Calculated properties

Formula; Symmetry; Theory; Remark; Volume [Å3/atom]; lab value
monoclinic Ga2SrO4; P21/c, #14; PBE0; -; 14.5; volume 14.42 Å³/atom (diffraction)
Ti2SnC MAX phase; P63/mmc; optB86b-vdW; -; 14.8; -
B2 FeTi; -; B3LYP; -; 12.9; volume 13.18 Å³/atom (diffraction)
Ni3B2O6 kotoite; -; r²SCAN+rVV10; -; 8.9; volume 9.07 Å³/atom (diffraction)
hexagonal BiTeCl; P63mc, #186; r²SCAN; -; 34.8; -
Cr7C3; Pnma; PBE0; -; 10.9; volume 9.63 Å³/atom (diffraction)
orthorhombic KCN; Pmmn, #59; PET-OMat (a learned potential that was trained on PBE), at its own relaxed structure and not DFT's; -; 23.6; -
Bi3O4Cl; C2/c; GGA-PBEsol; -; 18.4; volume 18.66 Å³/atom (293 K, diffraction)
orthorhombic MnNaF3; Pnma, #62; vdW-DF-cx; -; 12.8; volume 12.76 Å³/atom (diffraction)
Heusler GaVCo2; -; PBE+D3; -; 11.6; volume 12.08 Å³/atom (diffraction)
baryte (BaSO4); -; LAK; -; 14.7; volume 14.45 Å³/atom (diffraction)
Fe2P-type Pd2Ge; -; B3LYP; -; 15.8; -
tetragonal MgCa2Si2O7; P-421m, #113; PBE0; -; 12.8; volume 12.81 Å³/atom (297 K, diffraction)
cubic CsPbCl3; Pm-3m; GGA-PBE; -; 37.7; volume 35.22 Å³/atom (diffraction)
C14 Mn2Sc; -; DFT-LDA; -; 12.9; -
triclinic K2Mn(SO4)2·2H2O; P-1, #2; rev-vdW-DF2; -; 11.8; volume 11.94 Å³/atom (diffraction)
double perovskite WMgBa2O6; -; B3LYP; -; 13.7; volume 13.35 Å³/atom (diffraction)
orthorhombic GaTb4SbS9; Aea2, #41; BEEF-vdW; -; 22.7; volume 21.94 Å³/atom (293 K, diffraction)
triclinic MnCu6La4S10; P-1, #2; vdW-DF2; -; 21.7; volume 19.36 Å³/atom (diffraction)
monoclinic Sn2K2S5; C2/c, #15; HSEsol; -; 26.1; -
cubic GaHfPd2; Fm-3m, #225; BLYP; -; 17.5; -
orthorhombic Pb3B3O10N; Pnma, #62; revPBE; it relaxed far from the starting structure; 15.5; volume 13.46 Å³/atom (293 K, diffraction)
beta-MoMgO4; -; r²SCAN0; -; 13.1; volume 13.23 Å³/atom (293 K, diffraction)
GGG (Ga5Gd3O12); -; r²SCAN+D4; -; 11.8; volume 11.87 Å³/atom (diffraction)
Mn2CaO4 marokite; -; revTPSS; -; 10.8; volume 10.64 Å³/atom (2 K, diffraction)
rhombohedral KBO2; R-3c, #167; r²SCAN+D4; -; 14.0; volume 14.37 Å³/atom (diffraction)
MnP-type RhGe; -; GGA-PBEsol; -; 14.8; volume 15.01 Å³/atom (diffraction)
cubic Cr3Si; Pm-3n, #223; optB88-vdW; -; 11.5; volume 11.81 Å³/atom (diffraction)
Mn2Ta Laves phase; -; HSE06+D3; -; 15.2; volume 13.26 Å³/atom (diffraction)
cubic AlTiNi2; Fm-3m, #225; r²SCANh; -; 12.4; -
Ba2Cu3O4Cl2; I4/mmm; GGA-PBE; -; 20.2; volume 19.10 Å³/atom (diffraction)
orthorhombic NaInTe2O6; Pbca, #61; SCAN; -; 14.9; volume 14.96 Å³/atom (298 K, diffraction)